Simulation summary

| formula | symmetry | case | functional | remark | result | experimental value |
|---|---|---|---|---|---|---|
| BaSn5 | P6/mmm | - | GGA-PBE | - | density of states within about 0.4 eV of the Fermi level 0.491 states/eV per atom | - |
| SnGe2Se3 | P3m1 | (11-20) facet, 4.0 Å slab | AM05 | - | electron affinity 3.69 eV | - |
| Si4GeC3 | P-43m | boron replacing germanium, 1-in-4 replacement | GGA-PBE | - | density of states within about 0.4 eV of the Fermi level 0.176 states/eV per atom | - |
| Mo2SSe3 | P3m1 | bismuth replacing molybdenum (next to 6 Se), 1-in-8 replacement | PBE+D3(BJ) | - | calculated gap between filled and empty levels 0.000 eV | - |
| θ-aluminum(III) oxide | - | (100) facet, 11.6 Å slab | LDA | - | surface energy 0.93 J/m² | Al2O3 (phase not stated): mean surface energy 0.905 J/m² (face) |
| 1T-palladium ditelluride | - | - | GGA-PBE | - | volume 26.1 Å³ per atom | volume 23.90 Å³/atom (113 K, diffraction) |
| InGaS2 | R3m | cadmium replacing indium, 1-in-7 replacement | PBE+D3(BJ) | - | lattice constant a 3.746 Å; lattice constant c 23.15 Å; mean distance from the doped site to its 4 nearest neighbours 2.542 Å; change in volume per atom -0.990 % | - |
| CuBiOTe | P4/nmm | neutral Te vacancy, 32-atom cell, from the pure elements | PET-MAD-S 1.6 (machine-learned potential) | - | formation energy 2.62 eV | - |
| InGaAlP3 | Cm | - | SevenNet-0+D3(BJ) (machine-learned potential) | - | elastic Debye temperature 330.6 K | - |
| AlIn2B3N6 | Cm | - | GGA-PBEsol | - | mean distance from Al to its 4 nearest neighbours 1.869 Å; mean distance from In to its 4 nearest neighbours 2.111 Å | - |
| α-quartz silicon(IV) oxide | - | (0001) facet, 5.5 Å slab | GGA-PBE | - | electron affinity 4.87 eV | SiO2 (amorphous): electron affinity 0.9 eV (298 K) |
| Pt3Pd2 | C2/m | - | EAM (force field) | - | volume 14.8 Å³ per atom | - |
| In3GaSe4 | Cm | - | PBE+D4 | - | electron effective mass 0.07 electron masses | - |
| VGaO3 | R32 | - | PET-OMat-S (machine-learned potential) | - | volume 10.4 Å³ per atom | - |
| C15 NbCr2 | - | - | GGA-PBEsol | doubtful | density of states within about 0.4 eV of the Fermi level 1.013 states/eV per atom | - |
| Sn2GeSe6 | C2/m | freestanding sheet, 1-layer | r2SCAN+D3(BJ) | - | mean distance to the nearest neighbour 2.628 Å; height between the outermost atoms 3.204 Å; lattice constant a 3.749 Å; lattice constant b 19.46 Å | - |
| rock-salt ScN | Fm-3m | - | GGA-PBE | - | density of states within about 0.4 eV of the Fermi level 0.034 states/eV per atom | - |
| rutile (titanium(IV) oxide) | - | (001) facet, 7.4 Å slab | PBE+U | - | calculated smallest direct gap 2.222 eV | bulk TiO2 (rutile, P42/mnm): smallest direct gap 3.2 eV |
| CdHgZnTe3 | Imm2 | (010) surface, 6.9 Å film | GGA-PBE | - | ionization energy 5.10 eV | - |
| YScTa2Ga4As4 | C222 | - | PET-MAD-S 1.6 (machine-learned potential) | - | volume 17.7 Å³ per atom | - |
| Mg3Zn2O5 | R-3m | antimony replacing magnesium (site 2 of 2), 1-in-12 replacement | AM05 | doubtful | calculated widest gap near the Fermi level 0.982 eV | - |
| Cu6SbAsSe8 | Amm2 | - | GGA-PBEsol | - | density of states within about 0.4 eV of the Fermi level 0.390 states/eV per atom; energy of mixing from Cu3SbSe4 and Cu3AsSe4 in the I-42m structure 1.925 meV/atom | - |
| zinc-blende copper monobromide | - | - | MACE-MPA-0 (machine-learned potential) | - | volume 23.7 Å³ per atom | volume 23.03 Å³/atom (diffraction) |
| Sc2AlN3 | Immm | (001) facet, 9.2 Å slab | GGA-PBEsol | - | ionization energy 3.31 eV | - |
| Ir2P (diiridium phosphide) | Fm-3m | antimony replacing phosphorus, 1-in-8 replacement | RPBE | doubtful: it includes the strain energy of another functional's geometry | substitution energy 2.42 eV | - |
| GaBP2 | R3m | neutral copper in an interstitial position, biaxially strained by +1% in the (0001) plane ({111} in cubic notation), cell of 28 atoms | LDA | doubtful | calculated widest gap near the Fermi level 0.287 eV | - |
| Zr2SnSiO8 | I-4m2 | (100) surface, 3.4 Å film | GGA-PBE | - | calculated band gap 2.33 eV | - |
| SbAsI6 | R3 | - | r2SCAN+D3(BJ) | - | formation energy -0.56 eV per atom | - |
| gamma-gallium monoselenide | R3m | freestanding sheet, 1-layer | PET-OMat-S (machine-learned potential) | doubtful: it includes the strain energy of another functional's geometry | formation energy -0.59 eV per atom | - |
| NaMoSO | R3m | (11-20) facet, 7.6 Å slab | GGA-PBEsol | - | work function 2.74 eV | - |
| CuPt-ordered InGaSb2 | - | (11-20) facet, 9.1 Å slab | HSEsol | - | ionization energy 5.00 eV | - |
| Bi3Sb2AsSe3Te6 | - | freestanding sheet | revTPSS | doubtful: it includes the strain energy of another functional's geometry | energy of mixing from BiSbSeTe2 and BiAsSeTe2 as such sheets 8.920 meV/atom | - |